Relaxed structures from a DFT study of P on Cd's site in CdTe (F-43m)

They can include metastable forms and reference structures, such as a clean host or a free molecule. Learned potentials proposed many of the starting structures, and made any amorphous part.

A periodic cell (Cd26PTe27, net moment 1 μB), relaxed in r2SCAN+rVV10:
54
Lattice="9.7754 0 -9.7754 0 9.7754 -9.7754 9.7754 9.7754 0" pbc="T T T"
Te 11.344 11.373 -18.014
Te 14.639 14.585 -17.935
Te 17.832 17.821 -17.799
Cd 13.038 16.261 -16.307
Cd 6.48 9.774 -16.234
Te 11.394 8.13 -14.666
Te 14.663 11.329 -14.668
Te 8.156 11.392 -14.667
Te 11.418 14.618 -14.679
Te 14.675 17.844 -14.659
Te 17.937 14.585 -14.64
Cd 13.057 13.011 -13.051
Cd 6.551 6.484 -13.023
Cd 9.781 9.783 -13.024
Cd 6.553 13.059 -13.031
Cd 9.903 16.334 -13
Cd 13.039 19.44 -13.02
Te 4.92 11.358 -11.464
Te 11.418 4.892 -11.413
Te 8.153 8.132 -11.406
Te 14.686 8.13 -11.383
Te 11.415 11.396 -11.404
Te 17.996 11.417 -11.361
Te 14.683 14.621 -11.416
Te 8.194 14.671 -11.422
Te 11.363 18.015 -11.331
Cd 13.023 16.323 -9.882
Cd 6.53 3.264 -9.754
Cd 9.781 6.522 -9.768
Cd 6.523 9.779 -9.772
Cd 13.04 9.778 -9.771
Cd 9.787 13.043 -9.766
Cd 6.515 16.229 -9.777
P 9.415 0.198 -9.452
Te 4.888 8.11 -8.18
Te 11.442 14.665 -8.176
Te 8.15 4.89 -8.136
Te 11.418 8.128 -8.144
Te 8.158 11.389 -8.149
Te 14.682 11.384 -8.144
Cd 3.24 9.73 -6.564
Cd 9.774 3.248 -6.531
Cd 3.278 3.271 -6.533
Cd 6.521 6.539 -6.504
Cd 9.784 9.775 -6.514
Cd 6.511 13.001 -6.508
Cd 9.807 16.219 -6.489
Te 4.897 4.882 -4.887
Te 8.19 8.114 -4.873
Te 11.474 11.349 -4.909
Cd 0.109 3.227 -3.298
Cd 3.281 6.538 -3.263
Cd 6.57 9.742 -3.237
Cd 3.294 3.221 -0.095

A periodic cell (Cd26PTe27, charge +1), relaxed in HSE06:
54
Lattice="9.7754 0 -9.7754 0 9.7754 -9.7754 9.7754 9.7754 0" pbc="T T T"
Cd 16.284 16.304 -19.503
Te 11.215 11.261 -18.117
Te 14.625 14.599 -17.934
Te 17.86 18.004 -17.837
Cd 16.273 13.013 -16.283
Cd 19.52 16.293 -16.265
Te 11.379 8.144 -14.657
Te 14.651 11.337 -14.673
Te 11.392 14.601 -14.702
Te 14.66 17.851 -14.668
Te 8.129 11.411 -14.625
Te 17.915 14.607 -14.636
Cd 13.043 13.017 -13.054
Cd 6.537 6.505 -13.013
Cd 13.061 6.556 -13.043
Cd 9.781 9.795 -13.01
Cd 9.825 16.306 -13.038
Te 11.494 18 -11.462
Te 11.404 4.924 -11.409
Te 8.142 8.15 -11.407
Te 14.673 8.151 -11.374
Te 4.931 11.41 -11.425
Te 11.402 11.417 -11.4
Te 14.691 14.607 -11.41
Te 8.174 14.721 -11.376
Te 18.075 11.32 -11.242
Cd 3.288 6.515 -9.802
Cd 9.776 6.563 -9.773
Cd 6.541 9.797 -9.766
Cd 13.016 9.791 -9.778
Cd 9.777 13.051 -9.771
P 9.752 19.446 -9.798
Cd 6.509 3.269 -9.684
Te 4.895 8.143 -8.169
Te 11.384 14.714 -8.165
Te 8.144 4.924 -8.143
Te 11.409 8.149 -8.14
Te 8.154 11.414 -8.143
Te 14.626 11.411 -8.129
Cd 3.217 9.72 -6.557
Cd 9.684 3.245 -6.528
Cd 3.238 3.329 -6.535
Cd 13.013 6.489 -6.538
Cd 6.509 6.555 -6.488
Cd 9.777 9.789 -6.526
Cd 6.434 0.065 -6.432
Te 4.89 4.899 -4.885
Te 8.176 8.15 -4.873
Te 11.422 11.411 -4.918
Cd 3.346 0.06 -3.339
Cd 0.083 3.265 -3.262
Cd 6.548 3.338 -3.231
Cd 6.554 9.751 -3.218
Cd 3.252 3.249 -0.101

A periodic cell (Cd26PTe27, charge -1), relaxed in HSE06:
54
Lattice="9.7754 0 -9.7754 0 9.7754 -9.7754 9.7754 9.7754 0" pbc="T T T"
Cd 16.265 16.356 -19.456
Te 11.291 11.107 -18.054
Te 14.557 14.573 -17.992
Te 17.792 17.94 -17.701
Cd 9.765 6.565 -16.251
Cd 16.235 13.06 -16.294
Te 11.33 14.568 -14.764
Te 17.88 14.649 -14.661
Te 14.586 17.893 -14.721
Te 11.411 8.162 -14.623
Te 8.092 11.424 -14.648
Te 14.688 11.369 -14.638
Cd 13.031 13.056 -13.089
Cd 16.252 16.317 -13.071
Cd 13.055 6.562 -12.983
Cd 9.757 9.811 -13.037
Cd 9.879 16.357 -13.046
Cd 16.422 9.931 -12.897
Cd 19.352 12.993 -12.948
Te 11.652 17.932 -11.515
Te 11.353 4.886 -11.447
Te 8.119 8.151 -11.432
Te 14.688 8.197 -11.382
Te 4.916 11.433 -11.449
Te 11.385 11.44 -11.416
Te 14.672 14.637 -11.444
Te 8.175 14.78 -11.374
Te 18.14 11.262 -11.182
Cd 16.375 12.983 -9.96
Cd 3.323 6.547 -9.771
Cd 9.762 6.531 -9.788
Cd 6.523 9.81 -9.787
Cd 13.03 9.824 -9.773
Cd 9.774 13.092 -9.774
P 0.477 8.956 -9.322
Te 8.111 4.88 -8.194
Te 11.379 8.171 -8.166
Te 8.138 11.441 -8.156
Te 14.63 11.51 -8.19
Te 11.385 14.745 -8.164
Te 4.942 8.156 -8.132
Cd 9.698 3.139 -6.662
Cd 12.971 6.467 -6.573
Cd 3.232 3.355 -6.539
Cd 6.585 6.557 -6.486
Cd 3.266 9.776 -6.516
Cd 9.781 9.825 -6.508
Cd 16.134 9.879 -6.486
Te 4.895 4.937 -4.882
Te 11.357 11.516 -4.909
Te 8.176 8.195 -4.847
Cd 3.292 0.125 -3.399
Cd 6.559 3.375 -3.224
Cd 3.117 3.155 -0.082

A periodic cell (Cd26PTe27, net moment 1 μB), relaxed in HSE06:
54
Lattice="9.7754 0 -9.7754 0 9.7754 -9.7754 9.7754 9.7754 0" pbc="T T T"
Cd 12.949 12.957 -19.486
Cd 16.257 16.298 -19.483
Te 11.22 11.237 -18.105
Te 14.629 14.602 -17.914
Te 17.799 17.968 -17.819
Cd 12.939 9.85 -16.383
Cd 9.838 12.957 -16.374
Cd 9.748 6.55 -16.253
Cd 16.278 13.023 -16.271
Cd 13.032 16.271 -16.292
Te 11.401 8.173 -14.66
Te 14.645 11.358 -14.678
Te 11.41 14.605 -14.695
Te 8.158 11.465 -14.623
Te 17.936 14.609 -14.626
Te 14.682 17.872 -14.646
Cd 9.849 16.304 -13.059
Cd 6.55 6.498 -13.001
Cd 13.044 6.567 -13.028
Cd 9.773 9.803 -13.025
Cd 16.307 9.788 -13.015
Cd 13.053 13.026 -13.047
Te 11.516 17.966 -11.515
Te 11.436 4.908 -11.375
Te 8.15 8.156 -11.396
Te 14.674 8.16 -11.374
Te 11.404 11.421 -11.393
Te 4.928 11.466 -11.389
Te 14.702 14.61 -11.39
Te 8.185 14.751 -11.366
Te 18.003 11.312 -11.308
Cd 3.305 6.548 -9.8
Cd 9.779 6.541 -9.768
Cd 6.524 9.805 -9.771
Cd 13.027 9.797 -9.768
Cd 9.781 13.067 -9.768
Cd 6.548 3.267 -9.684
Te 11.388 14.735 -8.163
Te 8.172 4.91 -8.109
Te 11.417 8.148 -8.133
Te 4.891 8.175 -8.143
Te 8.16 11.42 -8.142
Te 14.635 11.422 -8.117
Cd 3.239 3.344 -6.53
Cd 6.522 6.57 -6.5
Cd 9.784 9.795 -6.518
Cd 6.459 0.095 -6.396
Te 4.892 4.922 -4.881
Te 8.177 8.162 -4.868
Te 11.434 11.419 -4.908
Cd 3.382 0.089 -3.31
Cd 0.085 3.261 -3.221
Cd 6.556 3.362 -3.217
P 9.419 9.294 -0.346

A periodic cell (Cd26PTe27, charge +1), relaxed in DD-RSH-CAM:
54
Lattice="9.7754 0 -9.7754 0 9.7754 -9.7754 9.7754 9.7754 0" pbc="T T T"
Cd 16.285 16.305 -19.5
Te 11.207 11.252 -18.126
Te 14.624 14.597 -17.937
Te 17.872 18.016 -17.849
Cd 16.271 13.012 -16.282
Cd 19.518 16.295 -16.267
Te 11.379 8.145 -14.659
Te 14.651 11.333 -14.673
Te 11.389 14.599 -14.703
Te 14.66 17.85 -14.668
Te 8.13 11.411 -14.625
Te 17.916 14.605 -14.635
Cd 13.044 13.016 -13.055
Cd 6.537 6.503 -13.012
Cd 13.061 6.556 -13.042
Cd 9.781 9.794 -13.01
Cd 9.827 16.308 -13.037
Te 11.483 18.012 -11.45
Te 11.404 4.924 -11.408
Te 8.142 8.151 -11.407
Te 14.676 8.152 -11.374
Te 4.931 11.411 -11.423
Te 11.403 11.419 -11.401
Te 14.691 14.605 -11.408
Te 8.175 14.725 -11.375
Te 18.085 11.311 -11.233
Cd 3.286 6.517 -9.804
Cd 9.776 6.563 -9.773
Cd 6.541 9.796 -9.765
Cd 13.016 9.79 -9.779
Cd 9.777 13.051 -9.771
P 9.753 19.444 -9.798
Cd 6.514 3.264 -9.687
Te 4.893 8.145 -8.168
Te 11.383 14.718 -8.166
Te 8.145 4.924 -8.143
Te 11.409 8.149 -8.14
Te 8.154 11.416 -8.143
Te 14.626 11.412 -8.131
Cd 3.212 9.724 -6.562
Cd 9.687 3.239 -6.534
Cd 3.236 3.329 -6.536
Cd 13.013 6.487 -6.539
Cd 6.51 6.556 -6.488
Cd 9.776 9.789 -6.526
Cd 6.436 0.065 -6.433
Te 4.89 4.898 -4.885
Te 8.176 8.152 -4.87
Te 11.421 11.412 -4.917
Cd 3.344 0.06 -3.337
Cd 0.08 3.26 -3.256
Cd 6.549 3.338 -3.23
Cd 6.558 9.755 -3.215
Cd 3.247 3.243 -0.098

A periodic cell (Cd26PTe27, charge -1), relaxed in DD-RSH-CAM:
54
Lattice="9.7754 0 -9.7754 0 9.7754 -9.7754 9.7754 9.7754 0" pbc="T T T"
Cd 16.266 16.357 -19.456
Te 11.279 11.101 -18.066
Te 14.555 14.571 -17.997
Te 17.797 17.951 -17.71
Cd 9.767 6.571 -16.256
Cd 16.233 13.059 -16.295
Te 11.324 14.565 -14.767
Te 17.884 14.65 -14.664
Te 14.584 17.893 -14.723
Te 11.412 8.163 -14.621
Te 8.093 11.426 -14.648
Te 14.688 11.364 -14.638
Cd 13.03 13.056 -13.09
Cd 16.251 16.316 -13.071
Cd 13.056 6.561 -12.982
Cd 9.757 9.811 -13.037
Cd 9.88 16.358 -13.045
Cd 16.429 9.934 -12.891
Cd 19.348 12.987 -12.941
Te 11.644 17.943 -11.511
Te 11.353 4.885 -11.449
Te 8.12 8.151 -11.431
Te 14.692 8.199 -11.384
Te 4.916 11.436 -11.448
Te 11.386 11.441 -11.416
Te 14.669 14.638 -11.44
Te 8.176 14.784 -11.373
Te 18.159 11.244 -11.163
Cd 16.382 12.978 -9.963
Cd 9.762 6.529 -9.788
Cd 3.318 6.552 -9.768
Cd 6.522 9.81 -9.787
Cd 13.031 9.824 -9.773
Cd 9.773 13.092 -9.774
P 0.485 8.945 -9.313
Te 8.109 4.879 -8.195
Te 11.379 8.172 -8.166
Te 8.138 11.441 -8.155
Te 14.631 11.515 -8.193
Te 11.384 14.743 -8.165
Te 4.944 8.157 -8.13
Cd 9.699 3.133 -6.669
Cd 12.97 6.464 -6.574
Cd 3.231 3.355 -6.539
Cd 6.586 6.556 -6.485
Cd 3.26 9.776 -6.522
Cd 9.78 9.825 -6.506
Cd 16.135 9.883 -6.488
Te 4.895 4.937 -4.882
Te 11.353 11.522 -4.908
Te 8.174 8.198 -4.843
Cd 3.29 0.129 -3.399
Cd 6.56 3.376 -3.223
Cd 3.111 3.149 -0.082

A periodic cell (Cd26PTe27, net moment 1 μB), relaxed in DD-RSH-CAM:
54
Lattice="9.7754 0 -9.7754 0 9.7754 -9.7754 9.7754 9.7754 0" pbc="T T T"
Cd 12.944 12.951 -19.483
Cd 16.259 16.3 -19.481
Te 11.205 11.223 -18.12
Te 14.628 14.601 -17.916
Te 17.808 17.978 -17.825
Cd 12.934 9.853 -16.388
Cd 9.841 12.951 -16.379
Cd 9.747 6.551 -16.254
Cd 16.277 13.022 -16.27
Cd 13.032 16.27 -16.293
Te 11.403 8.175 -14.662
Te 14.645 11.354 -14.678
Te 11.407 14.604 -14.695
Te 8.16 11.469 -14.623
Te 17.939 14.607 -14.625
Te 14.682 17.87 -14.646
Cd 9.85 16.307 -13.057
Cd 6.551 6.496 -13.001
Cd 13.044 6.567 -13.027
Cd 9.774 9.803 -13.026
Cd 16.311 9.79 -13.011
Cd 13.054 13.025 -13.048
Te 11.51 17.976 -11.506
Te 11.438 4.908 -11.374
Te 8.15 8.157 -11.396
Te 14.676 8.161 -11.374
Te 11.404 11.422 -11.393
Te 4.928 11.469 -11.387
Te 14.702 14.608 -11.388
Te 8.186 14.754 -11.364
Te 18.013 11.306 -11.298
Cd 9.779 6.54 -9.768
Cd 3.304 6.55 -9.8
Cd 6.523 9.805 -9.771
Cd 13.027 9.796 -9.768
Cd 9.781 13.067 -9.768
Cd 6.553 3.263 -9.684
Te 11.387 14.739 -8.164
Te 8.173 4.91 -8.107
Te 11.417 8.148 -8.133
Te 4.889 8.176 -8.142
Te 8.159 11.421 -8.142
Te 14.634 11.423 -8.118
Cd 3.238 3.344 -6.532
Cd 6.522 6.57 -6.5
Cd 9.784 9.795 -6.518
Cd 6.461 0.097 -6.397
Te 4.892 4.921 -4.881
Te 8.176 8.163 -4.866
Te 11.432 11.42 -4.908
Cd 3.381 0.091 -3.308
Cd 0.084 3.257 -3.216
Cd 6.557 3.363 -3.216
P 9.417 9.289 -0.349
